DFT results

PBE predicts that LaMn2Zn3 in Cmcm has a cell length a of 10.26 Å, a b-axis lattice constant of 8.440 Å and a lattice parameter c of 5.210 Å.
PBE predicts that LaTiO2S in P4/mmm (under 4 GPa) has a cell length a of 3.971 Å, a lattice parameter c of 4.727 Å, a density of 5.588 g/cm3, a mean nearest-neighbor separation of 2.226 Å, a shortest center-to-vertex distance in the Ti coordination polyhedron of 1.985 Å and a longest Ti–X distance (X = first-shell neighbor) of 1.985 Å.
PBEsol gives paraelectric LiNbO3 in R-3c (under 6 GPa) a cell length a of 5.122 Å, a lattice parameter c of 13.49 Å, a density of 4.808 g/cm3, a mean nearest-neighbor separation of 1.923 Å, a shortest center-to-vertex distance in the O coordination polyhedron of 1.912 Å and a longest O–X distance (X = first-shell neighbor) of 1.967 Å. Experimentally, LiNbO3 (R-3c) at ambient pressure has a = 5.138, c = 13.499 Å (diffraction). Experimentally, LiNbO3 (trigonal 3m, R3c) at ambient pressure has a density of 4.64 g/cm³ (single crystal).
r²SCAN gives Ba3HfTi2O9 in Amm2 (-1.2% uniaxial strain along [001]) a cell length a of 12.09 Å, a b-axis lattice constant of 5.805 Å, a lattice parameter c of 5.761 Å, a density of 6.821 g/cm3, a mean nearest-neighbor separation of 2.108 Å and a shortest center-to-vertex distance in the Ti coordination polyhedron of 1.866 Å.
PBE predicts that CoPd in R-3m has a cell length a of 2.680 Å, a lattice parameter c of 12.89 Å, a density of 10.28 g/cm3, a mean nearest-neighbor separation of 2.647 Å, a shortest center-to-vertex distance in the Co coordination polyhedron of 2.647 Å and a longest Co–X distance (X = first-shell neighbor) of 2.680 Å.
PBE gives LuTiSeO6 in P312 a cell length a of 5.081 Å, a lattice parameter c of 4.734 Å, a density of 6.241 g/cm3, a mean nearest-neighbor separation of 1.967 Å, a shortest center-to-vertex distance in the Ti coordination polyhedron of 1.969 Å and a longest Ti–X distance (X = first-shell neighbor) of 1.969 Å.
PBEsol gives Ge3Si3N8 in Pm (uniaxial [001] strain of -1%) a cell length a of 7.863 Å, a b-axis lattice constant of 3.010 Å, a lattice parameter c of 7.779 Å, a density of 4.279 g/cm3, a mean nearest-neighbor separation of 1.767 Å and a shortest center-to-vertex distance in the Ge coordination polyhedron of 1.817 Å.
PBE+D3(BJ) predicts that Sb2Te3 in R-3m has a cell length a of 4.274 Å, a lattice parameter c of 29.82 Å, a density of 6.614 g/cm3, a mean nearest-neighbor separation of 3.035 Å, a shortest center-to-vertex distance in the Sb coordination polyhedron of 3.006 Å and a longest Sb–X distance (X = first-shell neighbor) of 3.150 Å. When it is measured, a = 4.264, c = 30.458 Å and the density is 6.5 g/cm³ (rhombohedral).